Calculated properties

BiRbSF₂ (C2/m) by r2SCAN+rVV10 => net magnetic moment 0.0 μB/atom
D022 hafnium trialuminide (I4/mmm) by r2SCAN+rVV10 => volume 17 Å³/atom
NaSb₃O₄I₂ (P1) by r²SCAN => volume 23 Å³/atom
MoH2 (Fm-3m) by GGA-PBEsol => logarithmic mean energy of the phonons that couple 19.3 meV, London penetration depth without defects 36 nm, coherence length without defects 45 nm, spread of the superconducting gap over the Fermi surface 38 %, product of λ and the phonons' mean square energy 1493 meV²
Mg2TiS4 (Cmmm) by r²SCAN => net magnetic moment 0.0 μB/atom
Os₂TaSc (Fm3̄m) by GGA-PBEsol => formation energy -0.5 eV/atom
Hg₂WO₄ (mercurous tungstate) (P2/c) by r²SCAN => density 7.93 g/cm³, cohesive energy 4.33 eV/atom
LiGaS₂ (lithium thiogallate) (I4̄2d) by DD-r2SCANH with spin-orbit coupling => calculated band gap 5.1 eV; vs lab value: LiGaS2 (Pna21): band gap 3.93 eV (300 K, optical absorption)
BaNa₃KP₂ (R3m) by r2SCAN+rVV10 => calculated Kane energy of the transition across the least direct gap 5.91 eV
Au₃K₃Sb₂ (R3̄m) by HSE => calculated least direct gap 1.55 eV
LiSm3SiS7 (P63) by r2SCAN+rVV10, for one domain at 0 K => size of the longitudinal piezoelectric coefficient d along c 20.8 pC/N
Zn₂Mg₃O₅ (I4/mmm) by an optimally tuned hybrid (PBE-based, with a spin-orbit correction) => calculated excess of the least direct gap over the band gap, by the optimally tuned hybrid 0.90 eV
In₃AsSe₂I₂ (Imm2) by r2SCAN+rVV10 => holes' distance to the next band at their edge 0.46 eV, electrons' least distance to the next band, among the states near their edge 1.26 eV, holes' least distance to the next band, among the states near their edge 0.31 eV
PdRaO₂ (Cmcm) by r²SCAN => density 7.47 g/cm³, energy above competing phases 9 meV/atom, cohesive energy 4.52 eV/atom
Ca(OH)F (P21/m) by r²SCAN => volume 11 Å³/atom
W₃NaO₉ (P3̄m1) by r²SCAN => root-mean-square Fermi velocity 7.98 10⁵ m/s